First-principles data

crystal; symmetry; system; theory; remark; result; lab value
tetragonal ordered Sn0.1Si0.9; I-4m2; -0.5% strain applied along the [001] axis; GFN1-xTB (tight binding); -; volume 22.8 A^3/atom; -
CuSnO3; R32; -; vdW-DF-cx; doubtful: the run may have ended in a false, metastable or unconverged electronic or spin state; magnetization M 0.00 μB/atom; -
KScTi2O6; Amm2; at 10 GPa; r²SCAN; -; computed min. direct gap 3.367 eV; -
orthorhombic Cd2SnZnO4; Pmm2; -; PBE; -; computed energy band gap 0.84 eV; -
tungsten disulfide (WS2); -; freestanding sheet, +4.8% in-plane biaxial strain; PBEsol; -; ionization potential 5.51 eV; -
ZnIn2Se4; I-4; -; PBE; -; volume 28.4 A^3/atom; volume 26.60 Å³/atom (diffraction)
orthorhombic CeCuZn; Imm2; -; LDA; -; magnetization M 0.15 μB/atom; -
WSTe; -; sheet; RPBE; doubtful; E_vac − E_CBM 3.52 eV; -